Calculations on Sc<sub>3</sub>InN<sub>4</sub> [Pm-3m] with DFT-r2SCAN yield an average volume per atom of 11.7 A^3/atom.

Calculations on β-indium(I) chloride with DFT-PBE yield an average volume per atom of 31.3 A^3/atom. In experiments on InCl (P213), the volume is 29.56 Å³/atom (diffraction).